According to r2SCAN+rVV10, tetragonal Ac2CuO4 (space group I4/mmm, #139) has a volumetric mass density of 9.57 g/cc, an E_hull (compound itself excluded from the hull) of -26 meV per atom and an energy of cohesion of 6.21 eV atom⁻¹.
At the DFT-r2SCAN level, trigonal Hf2EuRbO6 (space group P-31m, #162) (remark: the magnetic order is undecided) shows a magnetic moment of 0.60 μ_B/atom.
According to r2SCAN+rVV10, orthorhombic B2O3 (space group Cmcm, #63) (non-spin-polarized) has a volume per atom of 9.5 Å³/atom. In the lab, B2O3 (P3121) shows a volume of 9.05 Å³/atom (diffraction).
According to HSE06+D3, TlCu2O2 (space group Imma) has a calculated VBM–CBM gap of 1.73 eV.
According to DFT-r2SCAN, Cu2ZnSiS4 (space group Pc) has a calculated VBM–CBM gap of 2.13 eV. In experiments on Cu2ZnSiS4 (wurtz-stannite, Pmn21), the band gap is 2.99 eV (indirect, E perpendicular to c, extrapolated to 0 K).
At the DFT-HSE06 level, monoclinic Co4K6O11 (space group C2/m, #12) shows a magnetic moment of 0.00 μ_B/atom.
According to DFT-r2SCAN, Sm3PbC (space group Pm-3m) has a volumetric mass density of 8.71 g/cc, an E_hull (compound itself excluded from the hull) of -75 meV per atom and a total DOS at the Fermi energy of 0.40 per eV per atom.
At the DFT-PBEsol level, orthorhombic InLi3Cl6 (space group Fmmm, #69) shows a volumetric mass density of 2.79 g/cc.
According to DFT-r2SCAN, tetragonal CdNaAs (space group P4/nmm, #129) has a volume per atom of 23.6 Å³/atom. In experiments on CdNaAs (Pnma), the volume is 22.71 Å³/atom (diffraction).
According to DFT-HSE06, CaYAlO4 (space group I4mm) has a volume per atom of 11.1 Å³/atom.
According to r2SCAN+rVV10, BaAu2S2 (space group I41/amd) has a ΔH_f of -1.07 eV atom⁻¹.
At the r2SCAN+U+rVV10 level, trigonal MoNa3Cl6 (space group P-31c, #163) shows a ΔH_f of -1.78 eV atom⁻¹.
At the DFT-r2SCAN level, trigonal HfBaRb2Si2O8 (space group P-3m1, #164) shows a volume per atom of 14.8 Å³/atom.
At the r2SCAN0 level, rhombohedral LaCs3Cl6 (space group R3, #146) shows a magnetic moment of 0.00 μ_B/atom.
According to DFT-PBE, rock-salt LaO has a volumetric mass density of 7.48 g/cc, an E_hull (compound itself excluded from the hull) of 29 meV per atom, an energy of cohesion of 6.50 eV atom⁻¹ and a total DOS at the Fermi energy of 0.55 per eV per atom.
At the DFT-r2SCAN level, orthorhombic Al2PtMg (space group Cmcm, #63) shows a volume per atom of 17.2 Å³/atom.